First-principles data

indium gallium phosphide (InGaP₂) in P3m1; BLYP+D3; calculated minimum direct band gap 0.294 eV; vs experiment: Ga0.5In0.5P (alloy, F-43m): band gap 1.85 eV (direct)
GaAl₃As₃Sb in R3m; LDA; polycrystalline shear modulus in the Voigt-Reuss-Hill approximation 39.71 GPa; Young's modulus (Voigt–Reuss–Hill average) 99.70 GPa; single-crystal elastic constant C11 127.5 GPa; single-crystal elastic constant C12 40.70 GPa; single-crystal elastic constant C13 34.18 GPa
CsCl-type ruthenium monoaluminide; r²SCAN; E_f -0.7 eV atom⁻¹; vs experiment: formation enthalpy -124 kJ/mol (give or take 0.017, by direct synthesis calorimetry)
GeSnSSe₃, 2D form; PBE (remark: doubtful); conduction band minimum below the vacuum level 5.6 eV
InSbNAs in P3m1; LDA; E_f 0.2 eV atom⁻¹
barium aluminum tin oxide (BaAl₂SnO₆) in P4/mmm; r²SCAN; atomic volume 11 Å³ per atom
Pd₄Se₃S₅ in R3, under biaxial strain of +1.6% in the (0001) plane, other dimensions fixed; r²SCAN; average DOS within approximately ±0.4 eV of the Fermi level 0.573 states/eV per atom; E_strained − E_unstrained 5.837 meV per atom; mean biaxial stress (tension positive) 3.120 GPa
magnesium cadmium zinc oxide (MgCd₂ZnO₄) in P3m1; r²SCAN; calculated minimum direct band gap 0.508 eV
Be₂Zn₃S₄Se in R3m, uniaxial strain ∥ [11-20]: +2.4%, transverse dimensions constant; PBEsol; hole conductivity effective mass (directional harmonic mean) 0.488 m_e; E_strained − E_unstrained 3.900 meV per atom; uniaxial tensile stress (negative in compression) 3.067 GPa
Mn₂Pt₂GaBi intermetallic in R3m, AFM stacking of FM (0001) layers; PBEsol; net spin moment 0.0 Bohr magnetons per atom
tin magnesium oxide (Sn₂MgO₃) in P4/nmm; LDA; calculated minimum direct band gap 1.555 eV
InAl₂AsSb₂ in Cm; LDA; E_f -0.2 eV atom⁻¹
HfSiGe2 in R3m; PBE; atomic volume 25 Å³ per atom
ZrGeSiO6 in P2; HSE06; calculated band gap 6.3 eV
magnesium cadmium zinc oxide (MgCdZn₂O₄) in C2, C2 configuration; mBJ; CBM effective mass 0.38 m_e
magnesium cadmium sulfide (MgCdS₂) in P3m1; PBE; ρ_calc 3.395 g/cm^3; mean nearest-neighbor separation 2.494 Å; unit-cell edge length a 4.123 Å; cell length c 6.674 Å; avg. NN distance at the S site (4 neighbors) 2.518 Å
PtMoSe₂Te₂ in P-6m2; r2SCAN+rVV10; average DOS within approximately ±0.2 eV of the Fermi level 0.352 states/eV per atom
Nb₂W₂S₇Se in P3m1, under uniaxial strain of +3% in the [1-100] direction; PBE+D3(BJ) (remark: doubtful); average DOS within approximately ±0.4 eV of the Fermi level 0.362 states/eV per atom
rutile ZnF2 in P42/mnm, +1.6% uniaxial strain along [100]; MACE-MPA-0+D3(BJ) (machine-learned potential); atomic volume 12 Å³ per atom; vs experiment: unstrained ZnF2 (P42/mnm): volume 11.56 Å³/atom (293 K, diffraction)
indium gallium sulfide (InGaS₂), 2D form, -0.5% uniaxial strain along the shortest lattice vector; PBE (remark: doubtful); min. Ga–1NN distance 2.334 Å
magnesium mercury zinc oxide (Mg₂HgZnO₄) in P4/mmm, biaxially strained by +0.5% in the (100) plane; PBEsol; atomic volume 11 Å³ per atom
Cu2InAlO4 in P-3m1, -2% biaxial strain in the (10-10) plane; PET-OMAD-S+D3(BJ) (machine-learned potential); atomic volume 11 Å³ per atom
diiron phosphide in P-62m, ferromagnetically ordered; PBEsol; E_f -0.6 eV atom⁻¹; vs experiment: Fe2P (P-62m): formation enthalpy -161 kJ/mol (298 K)
MgCdCu₄Si₂Se₈ in Pm, under biaxial strain of +2% in the (001) plane, other dimensions fixed; PBEsol; hole conductivity effective mass (directional harmonic mean) 0.241 m_e; E_strained − E_unstrained 8.008 meV per atom; mean biaxial stress (tension positive) 2.891 GPa
ZnSe in F-43m, on the lattice of ZnS; PBEsol (remark: without LO-TO splitting); maximum zone-center phonon frequency (no LO-TO splitting) 269 1/cm; vs experiment: unstrained ZnSe (zinc blende, F-43m): highest zone-centre phonon 205 cm⁻¹ (powder, 300 K, Raman scattering)
titanium niobium silicide (TiNbSi₄) in F222, under uniaxial strain of +0.75% in the [001] direction; PBEsol; average DOS within approximately ±0.2 eV of the Fermi level 0.262 states/eV per atom; uniaxial tensile stress (negative in compression) 3.075 GPa
wurtzite magnesium selenide in P6₃mc; PBE; single-crystal elastic constant C33 69.30 GPa; single-crystal elastic constant C44 14.67 GPa; Voigt-Reuss-Hill Poisson ratio ν_VRH 0.343; isotropic aggregate V_P 4.567 km s⁻¹; polycrystalline transverse sound velocity 2.232 km s⁻¹; elastic-constant Debye temperature T_D 249.2 K
zirconium tin sulfide (ZrSn₂S₆) in P-3m1; rev-vdW-DF2; CBM effective mass 0.60 m_e
HfZr₂GeO₈ in P-4m2; PBE; calculated band gap 1.1 eV
lutetium yttrium oxide (LuYO₃) in P3m1, at p = 10 GPa; PBEsol (remark: doubtful: the result may have an error that comes from the set-up or the analysis); calculated minimum direct band gap 1.403 eV
In8P3As2Sb3 in P3m1; PBE; E_f -0.1 eV atom⁻¹
cesium lanthanum aluminum germanide (CsLaAl₂Ge₂) in Pmm2; PBE; atomic volume 28 Å³ per atom